{"compound": "LiHf2N3", "space_group": "Immm", "method": "r2SCAN meta-GGA", "E_form [eV/atom]": -1.78}
{"compound": "ordered Ga₀.₂₅Al₀.₇₅As", "space_group": "No. 215", "system": "temperature: 300", "method": "HSE06 hybrid DFT", "κ_ph at room temperature along the most thermally conductive direction, from the BTE at the HSE06 level [W/m·K]": 49.11, "isotopically pure mean κ_L at room temperature (HSE06, BTE) [W/m·K]": 49.83, "HSE06-BTE ratio of four-phonon to total scattering for heat-conducting modes at room temperature [%]": 11.1, "cutoff MFP giving half of the total lattice thermal conductivity at room temperature by the BTE with the HSE06 hybrid functional [nm]": 363.6, "a-axis lattice thermal conductivity at room temperature (BTE, HSE06) [W/m·K]": 49.11, "κ_L along b at room temperature (BTE, HSE06) [W/m·K]": 49.11}
{"compound": "Hf₂BeB₃", "space_group": "No. 191", "method": "the bands' velocities (r²SCAN, with PBEsol's spin-orbit correction)", "plasma energy ħω_p calculated with r2SCAN, including any SOC shift [eV]": 5.11}
{"compound": "cinnabar HgTe", "space_group": "P3121", "system": "temperature: 300, bands: hse06, carriers: electrons, doping: 19", "method": "AMSET without the carriers' screening of phonons (r²SCAN's bands fitted to HSE06's, with spin-orbit coupling)", "electron mobility at room temperature (AMSET) [cm² V⁻¹ s⁻¹]": 100, "electron mobility μ_e at room temperature along the second-highest-mobility axis (AMSET) [cm² V⁻¹ s⁻¹]": 78, "Fröhlich scattering fraction for electrons in the impurity-free crystal at room temperature [%]": 98, "polar optical phonon scattering rate of electrons in the pure crystal at room temperature [per ps]": 63.3, "AMSET carrier mobility at an n-type doping level of 10¹⁹ cm⁻³ and T = 300 K [cm² V⁻¹ s⁻¹]": 100, "electron conductivity σ_n at room temperature (10¹⁹ electrons/cm³, AMSET) [S/cm]": 160, "lab value": "HgTe (sphalerite, F-43m): electron mobility = 25000 cm²/(V s) (298 K)"}
{"compound": "rhombohedral perovskite potassium niobate", "method": "r2SCAN meta-GGA", "density [g/cm³]": 4.59, "energy relative to competing phases [meV/atom]": -65, "cohesive energy per atom [eV/atom]": 5.94, "lab value": "KNbO3 (orthorhombic, Amm2): density = 4.617 g/cm³"}
{"compound": "BeB₂CN₄", "space_group": "No. 174", "method": "HSE06+D3", "isotopically pure mean κ_L at room temperature (HSE06, BTE) [W/m·K]": 126.89}
{"compound": "VFe₅AlSi₃", "space_group": "No. 160", "system": "(0001) face, spin-unpolarized", "method": "r2SCAN meta-GGA", "remark": "may be polar", "specific surface energy [J/m²]": 2.81}
{"compound": "antimony telluride (Sb₂Te₃)", "space_group": "No. 62", "system": "temperature: 300", "method": "Boltzmann equation in PET-MAD, on a structure that the potential relaxed and DFT didn't", "average phonon thermal conductivity at room temperature from Boltzmann transport with an ML potential [W/m·K]": 0.86, "maximum directional lattice thermal conductivity κ_lat at room temperature (BTE with MLIP force constants) [W/m·K]": 1.62, "lattice thermal conductivity along the least conductive direction at room temperature (BTE, machine-learned potential) [W/m·K]": 0.29, "highest-to-lowest directional ratio of lattice thermal conductivity κ_l at room temperature obtained by solving the BTE with a machine learning potential (MLP)": 5.49, "directionally averaged lattice thermal conductivity κ_L of the isotopically pure crystal at room temperature from the phonon BTE with an ML potential [W/m·K]": 0.87, "MLIP-predicted mean relative line width of the phonon modes at room temperature from the Peierls-Boltzmann equation [%]": 3.61, "lab value": "Sb2Te3 (tetradymite, R-3m): thermal conductivity = 2.4 W/(m K) (300 K)"}
{"compound": "ZnIn₂SnO₆", "space_group": "No. 146", "method": "r2SCAN meta-GGA", "bulk modulus [GPa]": 166}
{"compound": "MnCrN2", "space_group": "P4/mmm", "method": "r²SCAN, Reuss's bound at 300 K", "r2SCAN Reuss-averaged bulk modulus at room temperature [GPa]": 238.7}
{"compound": "rock-salt CaTe", "space_group": "Fm-3m", "method": "evGW0", "theoretical energy gap [eV]": 3.49, "lab value": "optical gap = 4.1 eV"}
{"compound": "Fe₂CoAs₂P₄", "space_group": "No. 2", "system": "gap: HSE06", "method": "Meep, on r²SCAN with the gap of HSE06", "best focus (BF) difference between two pitches on the photomask [nm]": 6.0, "contrast for dense lines and spaces on the mask [%]": 92.3}
{"compound": "CuPt₃O₄", "space_group": "No. 65", "method": "r²SCAN+U", "E_form [eV/atom]": -0.62}
{"compound": "Y₄Bi₃Te₃", "space_group": "No. 99", "system": "spin-orbit: if heavy", "method": "the Boltzmann equation for a metal (r²SCAN, scaled by Ziman's formula, with PBEsol's spin-orbit correction)", "Ziman resistivity ρ_e-ph at T = 77 K (r²SCAN plus SOC correction, if any) [micro-ohm cm]": 5.31}
{"compound": "RbNaMgBr₂Cl₂", "space_group": "No. 26", "method": "r2SCAN meta-GGA", "theoretical smallest direct band-gap energy E_g,dir [eV]": 4.67}
{"compound": "Y₄N₃S", "space_group": "No. 166", "method": "r²SCAN+rVV10", "density [g/cm³]": 5.56, "energy relative to competing phases [meV/atom]": 1, "cohesive energy per atom [eV/atom]": 6.46, "DOS at the Fermi level [per eV per atom]": 0.17}
{"compound": "Na2NiBeGa4As3", "space_group": "R3m", "method": "r2SCAN meta-GGA", "cell volume per atom [Å3/atom]": 19.0}
{"compound": "Si₆O₉N₂", "space_group": "No. 167", "system": "element: N", "method": "the Bethe-Salpeter equation for an X-ray absorption spectrum (on r²SCAN's bands)", "BSE absorption cross-section at the first N K-edge peak [Mb]": 3.77}
{"compound": "TiWIr₂Pt₂Zn₂", "space_group": "No. 115", "method": "r2SCAN meta-GGA", "remark": "the magnetic order is undecided", "net magnetization [μB per atom]": 0.02}
{"compound": "hexagonal nickel nitride", "system": "(112̄1) face, spin-unpolarized", "method": "r2SCAN meta-GGA", "E_vac − E_F [eV]": 5.12}
{"compound": "Sr₆Cu₂O₉", "space_group": "No. 128", "system": "temperature: 300", "method": "Boltzmann equation in PET-MAD, on a structure that the potential relaxed and DFT didn't", "fractional contribution of the wave-like channel to κ_ph at room temperature from the BTE using a machine-learning potential (MLP) [%]": 41.68, "MLIP-BTE ratio of four-phonon to total scattering for heat-conducting modes at room temperature [%]": 22.3, "Λ at κ_cum/κ_L = 0.5 (MLP-based phonon BTE, 300 K) [nm]": 1.4, "300 K lattice thermal conductivity (LTC) along a from the Peierls–Boltzmann equation using a machine-learned potential [W/m·K]": 1.13, "BTE-calculated LTC along the b axis at room temperature using a machine-learning force field (MLFF) [W/m·K]": 1.13, "lattice thermal conductivity along the c axis at room temperature (BTE, MLIP) [W/m·K]": 1.07}
{"compound": "GeTe₂Se₂S₆O₁₈F₆", "space_group": "No. 2", "method": "G0W0 with the Bethe-Salpeter equation (from r²SCAN)", "theoretical optical bandgap at the G0W0/BSE level [eV]": 2.25, "lowest direct exciton energy (G0W0+BSE) [eV]": 2.25, "theoretical electron–hole binding energy counted in the optical gap E_opt [eV]": 1.48}
{"compound": "zirconium molybdate (ZrMo₂O₈)", "space_group": "No. 12", "method": "r2SCAN meta-GGA", "remark": "relaxed again to a c axis 8% shorter than its try's", "high-frequency dielectric constant ε_∞": 4.22}
{"compound": "NaAlTe2", "space_group": "I4/mcm", "method": "DD-RSH-CAM with spin-orbit coupling", "offset of the lowest direct gap above the band gap calculated with DD-RSH-CAM [eV]": 0.10}
{"compound": "Li₅Ni₄GaTi₂O₁₂", "space_group": "No. 5", "system": "(021) face", "method": "r2SCAN meta-GGA", "remark": "may be polar", "specific surface energy [J/m²]": 1.32}
{"compound": "α-LiGaO2", "space_group": "R-3m", "system": "bands: hse06, direction: fastest, kelvin: 300, field: 300, length: 50", "method": "ensemble Monte Carlo (on r²SCAN's valleys corrected by HSE06)", "peak electron drift velocity [10⁷ cm/s]": 2.24, "field required for 90% of maximum electron velocity [kV/cm]": 650, "v_drift (electrons, F = 300 kV/cm) [10⁷ cm/s]": 1.47, "average electron energy at 300 kV/cm [eV]": 0.073, "mean electron velocity over the first 50 nm of travel (E = 300 kV/cm) [10⁷ cm/s]": 1.44, "longitudinal electron mobility (∥ E, Monte Carlo) [cm² V⁻¹ s⁻¹]": 210}
{"compound": "K3Bi2ScS6", "space_group": "P-3m1", "method": "HSE06 hybrid DFT", "theoretical smallest direct band-gap energy E_g,dir [eV]": 2.68}
{"compound": "CdBi₃", "space_group": "No. 229", "method": "r²SCAN+rVV10", "shear modulus μ [GPa]": 16, "E [GPa]": 45}
{"compound": "MgNiO₂", "space_group": "No. 131", "method": "r²SCAN+U", "E_form [eV/atom]": -2.16}
{"compound": "Rb₂LiSbF₆", "space_group": "No. 225", "method": "rev-vdW-DF2", "net magnetization [μB per atom]": 0.00}
{"compound": "3R-molybdenum diselenide", "method": "G₀W₀@r²SCAN (with r²SCAN's spin-orbit coupling added)", "theoretical E_g^dir (G0W0+SOC) [eV]": 1.71, "theoretical offset of the smallest direct gap above the band gap in G0W0 with SOC [eV]": 0.46}
{"compound": "Pa3Tc2RhSn3", "space_group": "P-6", "method": "r2SCAN meta-GGA", "spin polarization P of the electric current (P < 0 for minority spin) [%]": 0.00, "ω_p,min over all directions [eV]": 1.84, "largest principal plasma frequency [eV]": 2.30, "product of bulk resistivity and electron mean free path [10⁻¹⁶ Ω m²]": 29.1, "resistivity–mean free path product along the most favorable axis [10⁻¹⁶ Ω m²]": 26.7, "product of bulk resistivity and mean free path along the least favourable axis [10⁻¹⁶ Ω m²]": 30.5}